Computed values

Crystal	Space group	Theory	V/N [A^3/atom]	observed
Cu₂AgNi	R3̄m	GGA-PBEsol	13	-
CuZn₇Au₃	Cm	PET-OMat-S (machine-learned potential)	15	-
BiAgCa₂S₄	P2/m	HSE	23	-
Fe₄SiGe₃	Im3̄m	rMS-RPBEl	11	-
Ga₅InSe₅S	Cm	PET-OMAD-S+D3(BJ) (machine-learned potential)	23	-
In₄Au₅Co	Cm	PET-OMat-S (machine-learned potential)	21	-
Cu3SbS4	Fmm2	PET-OMat-S (machine-learned potential)	20	Cu3SbS4 (I-42m): volume 19.49 Å³/atom (diffraction)
Ta3Al2C	P4132	r²SCAN	15	-